Calculated properties

| crystal | symmetry | system | functional | remark | result | expt. |
|---|---|---|---|---|---|---|
| CdHfF6 | P4/mmm | - | DFT-r2SCAN | doubtful: the gap is so narrow that the bands may be crossed or inverted | calculated band gap 0.03 eV | - |
| Al₂InVBa₂S₈ | P-42m, no. 111 | - | B1WC | - | net moment 0.14 μB per atom | - |
| MgNa₂GeS₄ | I-42m, no. 121 | - | DFT-HSE06 | - | volume 20.8 Å³ per atom | - |
| C20H20F6O4PS12 | P-1 | at 1.5 GPa | r2SCAN+D3(BJ) | - | lattice constant a 5.422 Å; lattice constant b 8.538 Å; lattice constant c 15.80 Å; density 2.092 g/cm³; mean distance to the nearest neighbour 1.324 Å; shortest distance from O to its first shell of neighbours 1.391 Å | C20H20F6O4PS12 (P-1): a = 5.781, b = 9.22, c = 15.784 Å (single crystal, 293 K, single-crystal X-ray diffraction, on the paper's own axes) |
| Al₂Ga₄As₃Sb₃ | P3m1, no. 156 | -3% isotropic strain within the (0001) plane | DFT-HSE06 | - | calculated smallest direct gap 0.527 eV | - |
| Ag₄CuCo₃ | P3m1, no. 156 | - | HISS | - | calculated band gap 0.00 eV | - |
| W2Mo2SeTe7 | P3m1 | +2% uniaxial strain along [1-100] | GLLB-SC | - | calculated band gap 0.44 eV | - |
| Cr2TiW2N5 | P3m1 | P3m1 order with 5% unlike pairs | DFT-PBEsol | - | density 10.69 g/cm³; mean distance to the nearest neighbour 2.089 Å; lattice constant a 2.797 Å; lattice constant c 27.02 Å | - |
| PtRhMnTa | Pmmm, no. 47 | spin spiral with a rotation angle of 120° | DFT (LDA) | - | largest spin moment on one atom 1.849 μB | - |
| Hg₂MgS₃ | Cc, no. 9 | - | PET-OMAD-S (machine-learned potential) | - | volume 24.3 Å³ per atom | - |
| B19 IrW | - | uniaxially strained by -1.2% along [001] | DFT-PBEsol | - | density of states within about 0.2 eV of the Fermi level 0.586 states/eV per atom; mean Fermi velocity 5.699 10⁵ m/s; energy relative to the unstrained cell 3.705 meV/atom; uniaxial stress, positive in tension -6.741 GPa | - |
| Au6Si | R-3m | - | DFT-r2SCAN | - | density 16.54 g/cm³; mean distance to the nearest neighbour 2.711 Å; lattice constant a 4.645 Å; lattice constant c 19.51 Å; mean distance from the Au site to its first shell of neighbours 2.970 Å | - |